DFT results

In the lab, unstrained Mn3O4 (I41/amd) shows a volume of 11.16 Å³/atom (diffraction). PBE gives Mn3O4 (space group I41/amd) (-0.75% uniaxial strain along [001]) (remark: not the ground state) a mean atomic volume of 11.6 Å³ per atom.

PBE gives SiGeO4 (space group Cmmm) (on the lattice of TiGeO4) (remark: without LO-TO splitting) an ω_max(Γ) of 708 cm^-1.

r2SCAN+D3(BJ) predicts that cubic Li3Bi (space group Fm-3m) has a mean atomic volume of 18.2 Å³ per atom.

r2SCAN gives Al1 Pd1 (space group R-3m) a θ_D from the mean sound velocity of 378.2 K.

SevenNet-0 (machine-learned potential) predicts that α-Si3N4 (shear strain of +4.5% between the [11-20] and [0001] directions) has an E_strained − E_unstrained of 7.742 meV/atom and a τ of 5.141 GPa.

PBEsol predicts that In3AsSb2 (space group P3m1) (+0.5% biaxial strain in the (0001) plane) has an electronic DOS in a window of about ±0.2 eV centered on the Fermi energy of 0.043 states/eV per atom, an E_strained − E_unstrained of 0.468 meV/atom and an average in-plane stress (tensile positive) of 0.461 GPa.

PBE predicts that CsCl-type CuZr (+1.5% (111) biaxial strain) (remark: doubtful) has an electronic DOS in a window of about ±0.2 eV centered on the Fermi energy of 1.249 states/eV per atom.

r2SCAN predicts that Hf2 N2 S1 (space group P-3m1) has a lattice parameter along the a axis of 3.569 angstrom, a unit cell dimension c of 6.400 angstrom, a volumetric mass density of 9.809 g/cm³ and an average nearest-neighbor distance of 2.246 angstrom.

vdW-DF-C09 predicts that B1 In1 N1 Sb1 (space group P3m1) has a mean atomic volume of 17.5 Å³ per atom.

r2SCAN gives Pd2Pt2GeSi (space group P-6m2) a ΔH_f of -0.31 eV atom⁻¹.

As measured, Ir1 Se2 (Pnma) has a volume of 19.35 Å³/atom (diffraction). LDA predicts that Ir1 Se2 (space group P-3m1) has a mean atomic volume of 18.9 Å³ per atom.

Experiment gives Sr2ZnWO6 (Fm-3m) at ambient pressure a volume of 12.59 Å³/atom (diffraction). PET-OMat-S (machine-learned potential) gives cubic double perovskite Sr2ZnWO6 (external pressure of 8 GPa) a mean atomic volume of 12.5 Å³ per atom.

In the lab, unstrained Rh (Fm-3m) shows a volume of 13.75 Å³/atom (diffraction). MEAM (force field) gives hexagonal close-packed Rh (-1% strain applied along the [0001] axis) a mean atomic volume of 13.7 Å³ per atom.

r2SCAN gives ordered NiGe0.125Si0.875 (space group Pm) a mean atomic volume of 12.1 Å³ per atom.

LDA gives O3 Sc1 Y1 (space group R-3c) a mean atomic volume of 11.8 Å³ per atom.

GLLB-SC predicts that Mg1 O3 Zr1 (space group Cm) (-1.2% (001) biaxial strain) has a hole effective mass (harmonic mean over directions) of 1.683 m_e.

PBEsol predicts that a 2D sheet of S2 Zr1 (ε_biax = +2% in plane) has a valence band maximum below the vacuum level of 6.50 eV.

PET-OMat-S (machine-learned potential) predicts that Cu1 Ga1 S1 Te1 (space group Pm) has a mean atomic volume of 27.0 Å³ per atom.

GFN1-xTB (tight binding) predicts that Cu (space group Im-3m) has an energy relative to fcc of 17.06 meV/atom.

PBEsol predicts that LaCeO3 (space group P3m1) (+2.4% biaxial strain in the (0001) plane) has a maximum local spin moment of 0.848 Bohr magnetons, an E_strained − E_unstrained of 11.43 meV/atom and an average in-plane stress (tensile positive) of 5.010 GPa.

PBE predicts that Ba2 O6 Ru1 Ti1 (space group Fm-3m) has a mean atomic volume of 13.0 Å³ per atom.

PBE gives ordered MgSi0.5Ge0.5O3 (space group R3) ((0001) biaxial strain, ε_∥ = +1.5%, ε_⊥ = 0) a calculated smallest valence-to-conduction band gap at the same k-point of 4.654 eV.

PET-OMAD-S (machine-learned potential) gives In3 Sn1 (space group Cmmm) ((010) biaxial strain, ε_∥ = +1.5%, ε_⊥ = 0) (remark: doubtful: it relaxed to a cell whose proportions differ from the given one's by over 8%; without LO-TO splitting) an ω_max(Γ) of 105 cm^-1.

In experiments on unstrained I3 Pb1 Tl1 (Cmcm), the band gap is 2.25 eV (single crystal). LDA gives I3 Pb1 Tl1 (space group Cmcm) (shear strain of +3% between the [001] and [100] directions) a calculated smallest valence-to-conduction band gap at the same k-point of 1.974 eV.